Cs2SrMgBi2 in P-4m2 / LDA / formation energy per atom -0.75 eV atom⁻¹
SnTi2Sr3O9 in P-3m1, uniaxially strained by -2.4% along [11-20] / r2SCAN+rVV10 / strain energy Es 6.436 meV per atom / axial stress under uniaxial loading (tensile positive) -7.016 GPa
Fe3Co4Ge2 in P-3m1 / PET-OMat-S (machine-learned potential) / lowest zone-center optical phonon frequency (negative if imaginary) 113.0 1/cm
hafnon (HfSiO4), +1% equibiaxial strain in (001) / r2SCAN (remark: without LO-TO splitting) / highest phonon wavenumber at q = 0 (without LO–TO splitting) 1013 1/cm [experiment: unstrained HfSiO4 (I41/amd): highest zone-centre phonon = 1018 cm⁻¹ (Raman spectroscopy)]
Cu8NbTaTi2 in C2/m, +1% equibiaxial strain in (010) / PET-OMAD-S (machine-learned potential) (remark: without LO-TO splitting) / highest phonon wavenumber at q = 0 (without LO–TO splitting) 304 1/cm
KSrSb in P4/nmm / PBEsol / CBM effective mass 0.22 m_e
MoNiCu in I4mm / PBEsol+SOC / density of states N(E) averaged over approximately EF ± 0.2 eV 0.681 states/eV per atom
In2AuSrGe in I4mm, uniaxially strained by +1% along [110] / rVV10 / cell volume per atom 26.4 Å³/atom
MgGeAs2 in I-42d / PBEsol / calculated bandgap 0.68 eV
Ag4CaBaS4 in C2/m / r2SCAN / formation energy per atom -1.04 eV atom⁻¹
BiSeO in I4/mmm, +2% uniaxial strain along [001], other dimensions held / HSE06 / calculated bandgap 1.18 eV
TaB2 in R-3m / PET-OMAD-S (machine-learned potential) / formation energy per atom -0.42 eV atom⁻¹ [experiment: TaB2 (P6/mmm): formation enthalpy = -189 kJ/mol, or -0.652 eV per atom (at 298 K, by fluorine bomb calorimetry)]
Zr2Sc8CdMg in I4/mmm, +1.6% biaxial strain in (110), no Poisson relaxation / SCAN+rVV10 / density of states N(E) averaged over approximately EF ± 0.4 eV 1.377 states/eV per atom
CdMnV in I4mm / RPA@r2SCAN / formation energy per atom 0.11 eV atom⁻¹
Li2CsSbBr6 in R-3 / r2SCAN+D3(BJ) (remark: without LO-TO splitting) / highest phonon wavenumber at q = 0 (without LO–TO splitting) 267 1/cm
AlInTe3 in R3c / r2SCAN / B0 52 GPa
TiIrRhSn in I-4m2 / HSE06 / density of states N(E) averaged over approximately EF ± 0.4 eV 0.147 states/eV per atom / highest Gamma-point phonon wavenumber of the calculated cell 315.0 1/cm / enthalpy of mixing ΔH_mix from the I4/mmm end members TiRh2Sn and TiIr2Sn -13.67 meV per atom
τ-AlMn, uniaxially strained by -1% along [100] / HISS (remark: doubtful) / lowest zone-center optical phonon frequency (negative if imaginary) 221.2 1/cm
W in Pm-3n, +0.5% uniaxial strain along [110] / GFN1-xTB (tight binding) / cell volume per atom 17.7 Å³/atom [experiment: unstrained W (Pm-3n): volume = 16.42 Å³/atom (diffraction)]
CdNa2I4 in Cmmm / r2SCAN / lowest zone-center optical phonon frequency (negative if imaginary) 38.80 1/cm / average ε∞ 3.572 / long-wavelength index of refraction (isotropic average) 1.890
Au4Al3Ca in P4/mmm / HSE06 / cell volume per atom 17.9 Å³/atom
MgZr3N in Pmmm / PET-OMAD-S (machine-learned potential) (remark: without LO-TO splitting) / highest phonon wavenumber at q = 0 (without LO–TO splitting) 578 1/cm
rock-salt ZrN in Fm-3m, -2.4% equibiaxial strain in (111) / GW (G0W0 from PBEsol) / density of states N(E) averaged over approximately EF ± 0.2 eV 0.305 states/eV per atom / Fermi velocity averaged over the Fermi surface 10.52 10⁵ m/s
Ti2LiC in R3m / rMS-RPBEl / density of states N(E) averaged over approximately EF ± 0.2 eV 0.883 states/eV per atom / Fermi velocity averaged over the Fermi surface 1.960 10⁵ m/s